Computed values

- S3Se3SnTi2 (P3m1, No. 156): r2SCAN density of states N(E) averaged over approximately EF ± 0.2 eV 0.142 states/eV per atom
- Al4PAsSb2 (Pmm2): mTASK (remark: doubtful) CBM effective mass 0.31 mₑ
- MgHgS2 (P-4m2): PBE0@PBE computed Eg^dir 2.814 eV
- HgLiNbPt (F-43m, No. 216): r2SCAN CBM effective mass 2.35 mₑ
- BeCdSeTe (Pmm2, No. 25): PBEsol0 computed Eg^dir 2.412 eV
- Ga4MgO7 (C2/c, No. 15): DD-r²SCANH computed Eg 6.19 eV
- Al3AsP2 (Imm2, No. 44), (001) plane strained biaxially by -0.8%: PET-OMAD-S (machine-learned potential) energy relative to the unstrained structure 0.948 meV/atom, average in-plane stress (σxx + σyy)/2 (tensile > 0) -0.899 GPa
- wurtzite AlSb: rSCAN computed Eg 1.38 eV [experiment: AlSb (F-43m): band gap 1.6 eV]
- AgSe2Y (P-3m1, No. 164): r2SCAN CBM effective mass 0.63 mₑ
- Pb2Y (Cmcm, No. 63), (100) plane strained biaxially by +1.5%: PET-MAD-S 1.6 (machine-learned potential) min. optical phonon freq. at Γ (imag. as negative) 27.72 cm^-1
- LaPd2Ti (P4/mmm, No. 123), fixed LaScPd2 cell: r2SCAN mean nearest-neighbor separation 2.893 Å, mean bond length between the Ti site and its 8 nearest neighbours 2.763 Å
- MoPt3 (R-3m, No. 166): r2SCAN density of states N(E) averaged over approximately EF ± 0.2 eV 0.770 states/eV per atom, mean Fermi speed 5.664 10⁵ m/s
- CaS3Sn2 (I4/mmm, No. 139): HSE06 (remark: doubtful: the k-mesh, or the interpolation on it, may be too coarse) strong-absorption edge at α = 10 × 10⁴ cm⁻¹ 1.119 eV
- FeLaRhSi2 (F222, No. 22): PBEsol+DMFT largest screened d-shell local moment in the paramagnetic phase 0.242 μ_B, largest instantaneous d-shell magnetic moment 1.745 μ_B, quasiparticle mass renormalization 1.232
- H6K2Si (P-3m1, No. 164): r2SCAN min. optical phonon freq. at Γ (imag. as negative) 112.4 cm^-1, mean high-frequency relative permittivity 3.036, n∞ (orientational average) 1.742, Δn (ne − no) -0.054
- Sb2Sc3Se (Immm, No. 71), -2.4% [100] uniaxial strain: PET-OMAD-S (machine-learned potential) (remark: without LO-TO splitting) highest-frequency Γ mode without LO–TO splitting 252 cm^-1
- BeCd2Hg2Se5 (I-4m2): r2SCAN CBM effective mass 0.06 mₑ
- MgNi2Ga (P4/mmm): PET-OMat-S (machine-learned potential) elastic stiffness coefficient c44 86.25 GPa, VRH Poisson's ratio 0.337, vL (polycrystal) 5.190 km s⁻¹, transverse elastic wave velocity in the polycrystal 2.572 km s⁻¹, ΘD (elastic) 366.2 K
- NbO4Y (Cmc21, No. 36), fixed LaNbO4 cell: DD-r²SCANH computed Eg^dir 5.362 eV [experiment: unstrained NbO4Y (C2/c): optical gap 4.1 eV (absorbance spectrum)]
- GaS (R-3m): r²SCAN+D3(BJ) (remark: without LO-TO splitting) highest-frequency Γ mode without LO–TO splitting 367 cm^-1 [experiment: GaS (3R rhombohedral R-3m): highest zone-centre phonon 362 cm⁻¹ (film, Raman)]
- SrLaZnNbO6 (P1): HSE06 (remark: doubtful) min. optical phonon freq. at Γ (imag. as negative) 20.05 cm^-1
- Sc3Zr (P4/mmm, No. 123): LDA density of states N(E) averaged over approximately EF ± 0.2 eV 1.415 states/eV per atom, mean Fermi speed 2.382 10⁵ m/s, arithmetic mean of the Voigt and Reuss shear moduli 31.38 GPa, Young's modulus (Voigt–Reuss–Hill average) 81.57 GPa, elastic stiffness coefficient c11 121.1 GPa, elastic stiffness coefficient c12 26.66 GPa
- C (Fd-3m), -1.2% uniaxial strain along [111]: r2SCAN computed Eg^dir 5.783 eV [experiment: unstrained C (diamond, Fd-3m): smallest direct gap 7.12 eV (natural diamond, onset of direct absorption, optical absorption)]
- CNb (P-6m2, No. 187): PBEsol V/N 11.3 Å3/atom [experiment: CNb (Fm-3m): volume 11.16 Å³/atom (diffraction)]